Simulation summary

Compound, Space group, System, measured, Functional, Remark, Theoretical bandgap energy [eV]
IrMgNaH6, "F-43m, no. 216", -, -, TASK, -, 4.77
B1 strontia, -, "under uniaxial strain of -2.4% in the [111] direction, other dimensions fixed", unstrained SrO (Fm-3m): band gap = 5.8 eV, HSE, -, 4.75
CuGeBiTe, "R3m, no. 160", -, -, r²SCAN+D3(BJ)-ATM, -, 0.00
ordered AlAs0.4P0.6, "R3m, no. 160", +0.75% equibiaxial strain in (0001), -, DD-r²SCANH, -, 2.31
GaAsO3, "R3m, no. 160", -, -, HSE, -, 4.32
MnCo3, R-3m, -, -, HSE, -, 0.00
rhombohedral CuLaO3, -, "under uniaxial strain of +2.4% in the [11-20] direction, other dimensions fixed", -, HSE, "doubtful: the cells may differ in a second way, such as a distortion that only some of them made, so their differences needn't come from the stated change", 0.00
Nb3CuAu2Zn6, Cmmm, -2.4% uniaxial strain along [010], -, HISS+SOC, -, 0.00
In4HgAs4Se, "R3m, no. 160", -, -, HSE, -, 0.27
CdScCsI6, "P312, no. 149", -, -, GW (G0W0@r²SCAN), -, 4.38
3R-NbS2, R3m, -1% biaxial strain in the (0001) plane, "unstrained NbS2 (P63/mmc): band gap = 0 eV (a metal, no gap)", HSEsol, -, 0.00
NbTaZr, "I4mm, no. 107", -, -, HSE, -, 0.00
chalcopyrite BeSiN2, I-42d, -1% biaxial strain in the (110) plane, -, r²SCANh, -, 4.86
BiSrBS4, "C2/m, no. 12", -, -, HSE, -, 2.56
InZnCsBr6, "P312, no. 149", -, -, B1WC, -, 3.93
Ir2ZrAs2, "I4/mmm, no. 139", -, -, PBEsol+SOC, -, 0.00
TiPdGe, P-62m, -, -, HISS, -, 0.00
NaYOS, "R-3m, no. 166", -, -, r²SCAN, -, 3.53
Zn3MgCd2Te6, "P1, no. 1", -, -, evGW0@r²SCAN, -, 2.34
AgGa2PSe2, I-4m2, -, -, DFT-LDA, -, 0.24
Cu2LaSi3, "P6/mmm, no. 191", -, -, optB86b-vdW, -, 0.00
Nb5TiN3, "Cm, no. 8", -, -, GGA-PBEsol, -, 0.00
ordered In0.5Ga0.5As0.75Sb0.25, "P3m1, no. 156", +1.6% uniaxial strain parallel to [1-100], -, PBEsol+D3(BJ), -, 0.00
ScVO4 (scandium vanadate), "Cmcm, no. 63", -, "ScVO4 (I41/amd): optical gap = 3.49 eV (77 K, lowest band of the luminescence excitation spectrum)", DD-PBE0, -, 5.30
Ge2SSe3, C2, -, -, DFT-LDA, -, 1.25
TaAg2Cu3, P4mm, at 8 GPa, -, HSEsol+SOC, -, 0.00
Lu2Si2O7 (lutetium pyrosilicate), "Fd-3m, no. 227", -, "Lu2Si2O7 (C2/m): optical gap = 7.15 eV (10 K, exciton peak in synchrotron VUV luminescence excitation)", HISS+SOC, -, 7.87
SiC (silicon carbide), "P-6m2, no. 187", at p = 4 GPa, "SiC (α (mainly 6H), P63mc) at ambient pressure: band gap = 2.86 eV (298 K)", BEEF-vdW, -, 1.59
La2Al2TeSe3, Pm, on the lattice of La2Ga2TeSe3, -, vdW-DF2, -, 0.34
AlB2P2As, "Imm2, no. 44", +0.5% equibiaxial strain in (100), -, rSCAN, -, 0.43
VLiTe2, "P63/mmc, no. 194", -1% equibiaxial strain in (0001), -, B1WC, -, 1.07
ordered Ba0.25Ca0.75Te, "Pm-3m, no. 221", -, -, mTASK, -, 3.11